Computed values

[MACE-MPA-0 (machine-learned potential)] α-SnS (Pnma), (001) in-plane biaxial strain of +3% (remark: without LO-TO splitting): highest Γ-point phonon frequency = 284 cm-1
[r²SCAN] SrMnF6 (R-3m) (remark: without LO-TO splitting): highest Γ-point phonon frequency = 631 cm-1
[PET-MAD-S 1.6 (machine-learned potential)] SrZnGaN (P4/nmm) (remark: without LO-TO splitting): highest Γ-point phonon frequency = 736 cm-1
[SevenNet-l3i5 (machine-learned potential)] PdPbBr6 (R-3m) (remark: without LO-TO splitting): highest Γ-point phonon frequency = 198 cm-1
[LDA] GeSbTe3 (R-3) (remark: without LO-TO splitting): highest Γ-point phonon frequency = 285 cm-1
[r²SCAN] Be3CdTe4 (P-43m), in the unit cell of Be3ZnTe4 (remark: without LO-TO splitting): highest Γ-point phonon frequency = 503 cm-1
[r²SCAN] KNaNb2O6 (Pm) (remark: without LO-TO splitting): highest Γ-point phonon frequency = 862 cm-1
[GGA-PBEsol] AgPbSeF (P4/nmm), (001) in-plane biaxial strain of -1.5% (remark: without LO-TO splitting): highest Γ-point phonon frequency = 252 cm-1
[GGA-PBEsol] Ta2InC (P6_3/mmc) (remark: without LO-TO splitting): highest Γ-point phonon frequency = 680 cm-1
[r²SCAN] NbVMo2 (Fm-3m) (remark: without LO-TO splitting): highest Γ-point phonon frequency = 277 cm-1
[MACE-MPA-0 (machine-learned potential)] YFe2GeSi (I4mm), (001) in-plane biaxial strain of +0.75% (remark: without LO-TO splitting): highest Γ-point phonon frequency = 325 cm-1
[PET-OMAD-S+D3(BJ) (machine-learned potential)] Mg4GeSiO8 (P3m1) (remark: without LO-TO splitting): highest Γ-point phonon frequency = 945 cm-1
[r²SCAN] BaSrMo2O8 (Pm), +0.8% biaxial strain in the (100) plane (remark: without LO-TO splitting): highest Γ-point phonon frequency = 923 cm-1 [experiment: unstrained BaSrMo2O8 (alloy, I41/a): highest zone-centre phonon = 892 cm⁻¹ (FT-Raman)]
[r²SCAN] Ba2MgIn3 (Cm), at a pressure of 1 GPa (remark: without LO-TO splitting): highest Γ-point phonon frequency = 222 cm-1
[PET-OMAD-S+D3(BJ) (machine-learned potential)] Li2BaCdSb2 (C2/m) (remark: without LO-TO splitting): highest Γ-point phonon frequency = 362 cm-1
[LDA] ZrTe2 (R-3m) (remark: without LO-TO splitting): highest Γ-point phonon frequency = 227 cm-1
[PET-MAD-S 1.6 (machine-learned potential)] MoPt2-type VPt2, (001) in-plane biaxial strain of -1% (remark: without LO-TO splitting): highest Γ-point phonon frequency = 236 cm-1
[HSE] WC-type NbN (remark: without LO-TO splitting): highest Γ-point phonon frequency = 562 cm-1
[r²SCAN] Ge5C (P-3m1) (remark: without LO-TO splitting): highest Γ-point phonon frequency = 631 cm-1
[r²SCAN] Fr2RhF5 (P4/mmm), -3% biaxial strain in the (001) plane (remark: without LO-TO splitting): highest Γ-point phonon frequency = 516 cm-1
[MACE-MPA-0 (machine-learned potential)] Al4N2PAs (R3m) (remark: without LO-TO splitting): highest Γ-point phonon frequency = 651 cm-1
[GGA-PBEsol] RhSn2 (Fm-3m) (remark: without LO-TO splitting): highest Γ-point phonon frequency = 163 cm-1
[r²SCAN] ScTa5 (Cmmm) (remark: without LO-TO splitting): highest Γ-point phonon frequency = 230 cm-1
[r2SCAN+rVV10] HfZrS2Te2 (P-3m1), under biaxial strain of +1.5% in the (0001) plane, other dimensions fixed (remark: without LO-TO splitting): highest Γ-point phonon frequency = 302 cm-1